orthorhombic NPTaV2 (No. 63)
functional: r2SCAN
bulk modulus B0: 252 GPa

cubic ordered CuI0.25Br0.75 (No. 215)
functional: r2SCAN+rVV10
bulk modulus B0: 51 GPa

tetragonal KLiSe (No. 129)
functional: r2SCAN
bulk modulus B0: 26 GPa

MgZr (Pm-3m)
functional: r2SCAN
bulk modulus B0: 74 GPa

PdGeS (P213)
functional: r2SCAN+rVV10
bulk modulus B0: 125 GPa

RbLuV2O7 (R3)
functional: r2SCAN
bulk modulus B0: 27 GPa

hexagonal AuBaP (No. 187)
functional: r2SCAN
bulk modulus B0: 64 GPa

monoclinic Hf3Ni2ScSi4 (No. 8)
functional: r2SCAN
bulk modulus B0: 163 GPa

CsCl-type GaNi
functional: r2SCAN
bulk modulus B0: 178 GPa

K3BP2 (I4/mmm)
functional: r2SCAN+rVV10
bulk modulus B0: 25 GPa

NbNiAs (Pnma)
functional: PBE
bulk modulus B0: 189 GPa

hexagonal LiH (lithium hydride) (No. 194)
functional: PBE
bulk modulus B0: 30 GPa
measured: LiH (Fm-3m): bulk modulus 32.35 GPa (298 K, adiabatic)

triclinic SrSe2O5 (strontium diselenite) (No. 2)
functional: r2SCAN+rVV10
bulk modulus B0: 38 GPa

tetragonal Ag2Cd4PtRh (No. 123)
functional: r2SCAN+rVV10
bulk modulus B0: 118 GPa

orthorhombic CaF5Li3 (No. 63)
functional: r2SCAN
bulk modulus B0: 69 GPa

EuTiO3 (Pm-3m)
functional: r2SCAN
bulk modulus B0: 196 GPa
measured: bulk modulus 180.9 GPa (cubic perovskite, powder, 300 K, high-pressure x-ray diffraction)

LaAuZn (Pnma)
functional: r2SCAN
bulk modulus B0: 67 GPa

tetragonal BeLiN (No. 129)
functional: PBE
bulk modulus B0: 125 GPa

monoclinic BaI5NbO16 (No. 9)
functional: r2SCAN+rVV10
bulk modulus B0: 39 GPa

rhombohedral B2CoO6Sn (No. 148)
functional: r2SCAN+U
bulk modulus B0: 169 GPa

hexagonal GaHfNi (No. 189)
functional: r2SCAN
bulk modulus B0: 163 GPa

scheelite-type lutetium orthovanadate
functional: r2SCAN
bulk modulus B0: 166 GPa
measured: LuVO4 (I41/amd): bulk modulus 147 GPa (powder, high-pressure X-ray diffraction in methanol-ethanol)

tetragonal LaSi4Y (No. 119)
functional: r2SCAN
bulk modulus B0: 85 GPa

LaNiGa2 (Cmcm)
functional: r2SCAN+rVV10
bulk modulus B0: 94 GPa

B20 GaPt
functional: PBE
bulk modulus B0: 165 GPa

LiBr (P63/mmc)
functional: r2SCAN
bulk modulus B0: 28 GPa
measured: LiBr (rocksalt, Fm-3m): bulk modulus 23.8 GPa (293 K)

cubic H3NiYb (No. 221)
functional: r2SCAN
bulk modulus B0: 115 GPa

half-Heusler FeSbV
functional: PBE
bulk modulus B0: 161 GPa

GdAgAu (Pnma)
functional: r2SCAN
bulk modulus B0: 91 GPa

cubic Laves phase Co2Sc
functional: PBE
bulk modulus B0: 142 GPa

orthorhombic CrNi4V (No. 47)
functional: r2SCAN
bulk modulus B0: 207 GPa

rhombohedral F3Pb (No. 148)
functional: r2SCAN
bulk modulus B0: 9 GPa